Simulation summary

r²SCAN predicts that WMo2 [I4/mmm] has a density of electronic states g(E) within roughly 0.2 eV on either side of the Fermi level of 0.514 states/eV per atom and a Fermi velocity averaged over the Fermi surface of 7.591 10⁵ m/s.

PBEsol predicts that SrSnGe [P-6m2] (on the lattice of SrAlGe) has a basal-plane ρλ of 9.627 10⁻¹⁶ Ω m² and a ρ × λ parallel to the c axis of 30.63 10⁻¹⁶ Ω m².

GFN1-xTB (tight binding) gives CuAu-ordered InGaP2 (+2% biaxial strain in the (001) plane) a ΔE vs. the undeformed cell of 5.438 meV/atom and an average in-plane normal stress (+ tensile, − compressive) of 1.779 GPa.

LDA gives Cu3Au-type PtCu3 (+1.2% uniaxial strain along [001]) (remark: doubtful) a σ_uniaxial (tensile > 0) of 1.106 GPa.

r²SCAN predicts that hcp Y [P63/mmc] (+1.5% biaxial strain in the (0001) plane, other dimensions held) has a ρ(300 K) of 56 micro-ohm cm. When unstrained Y (hcp, P63/mmc) is measured, the resistivity is 59.6 μΩ cm (298 K).

PBEsol predicts that WTa3 [P4/mmm] (on the lattice of WMo3) has an e-ph resistivity at 300 K (I ∥ ab) of 6.714 micro-ohm cm, a phonon-limited electrical resistivity ρc at 300 K of 6.840 micro-ohm cm, a λe-ph of 0.554 and a conduction-electron mean free path at 300 K of 7.925 nm.

PBEsol predicts that AuCu3-type LaTl3 has a unit-cell parameter a of 4.791 Å, a mass density of 11.35 g/cc and an avg. NN distance rNN of 3.388 Å. When it is measured, a = 4.806 Å (experimental value quoted from Gambino et al. 1968).

GW (G0W0 from LDA) gives antifluorite Rb2S [Fm-3m] a computed Eg of 3.5 eV.

PBE predicts that AlBN2 [R3m] (-1% biaxial strain in the (11-20) plane) has a ΔE vs. the undeformed cell of 3.187 meV/atom and an average in-plane normal stress (+ tensile, − compressive) of -5.567 GPa.

PET-OMAD-S (machine-learned potential) predicts that CaNi2Ge2 [I4/mmm] (remark: without LO-TO splitting) has a highest-frequency Γ mode without LO–TO splitting of 260 cm^-1.

AM05 gives TaMo [Pm-3m] a density of electronic states g(E) within roughly 0.2 eV on either side of the Fermi level of 0.590 states/eV per atom and a Fermi velocity averaged over the Fermi surface of 7.958 10⁵ m/s.

GFN1-xTB (tight binding) gives InAlP2 [P3m1] (+0.8% biaxial strain in the (0001) plane) a ΔE vs. the undeformed cell of 1.172 meV/atom and an average in-plane normal stress (+ tensile, − compressive) of 1.079 GPa.

LDA gives AlB2N2P [I-4m2] (+1.2% biaxial strain in the (001) plane) an effective mass of electrons of 0.34 m₀.

PBEsol gives CdZn2SSe2 [I-4m2] (on the lattice of MgZn2SSe2) a computed min. direct gap of 1.113 eV.

PBEsol gives löllingite-type ruthenium diarsenide (-2.25% biaxial strain in the (100) plane) (remark: without LO-TO splitting) a highest-frequency Γ mode without LO–TO splitting of 318 cm^-1.

SCAN gives fcc copper a V/N of 11 Å^3/atom. In the lab, it shows a volume of 11.81 Å³/atom (diffraction).

r²SCAN gives calcium dicarbide (CaC2) [I4/mmm] (+0.8% biaxial strain in the (100) plane) a V/N of 16 Å^3/atom. Measurements on unstrained CaC2 (P-1) find a volume of 16.32 Å³/atom (diffraction).

GFN1-xTB (tight binding) gives 3C-SiC [F-43m] (at 10 GPa) a computed min. direct gap of 3.884 eV. When SiC (3C, F-43m) at ambient pressure is measured, the smallest direct gap is 6.0 eV (298 K).

PBEsol predicts that B19 MoPt (+2.25% biaxial strain in the (010) plane, other dimensions held) has a ρ(300 K) of 24 micro-ohm cm.

PET-OMAD-S (machine-learned potential) predicts that B4PN3 [Cm] has a Voigt–Reuss–Hill shear modulus of 232.2 GPa, an isotropic Young's modulus in the Voigt–Reuss–Hill (VRH) scheme of 544.2 GPa, a max. Γ phonon freq. (computed cell) of 1100 cm^-1, an energy relative to the composition-weighted average of BN and BP in their P63mc forms of 464.7 meV/atom, a Poisson's ratio νH in the Hill approximation of 0.172 and a calculated Vickers hardness (empirical relation) of 35.06 GPa.

PBEsol gives half-Heusler titanium cobalt antimonide an effective mass of electrons of 2.03 m₀.

MACE-MPA-0 (machine-learned potential) gives LiNi2Sn [Fm-3m] a V/N of 13 Å^3/atom. Experiment gives LiNi2Sn (Fm-3m) a volume of 13.25 Å³/atom (diffraction).

PBE predicts that Ag [Fm-3m] has a density of electronic states g(E) within roughly 0.4 eV on either side of the Fermi level of 0.276 states/eV per atom.

HSE06@PBE predicts that rock-salt caesium fluoride [Fm-3m] (at 6 GPa) has a computed Eg of 7.4 eV. As measured, CsF (Fm-3m) at ambient pressure has a band gap of 9.9 eV.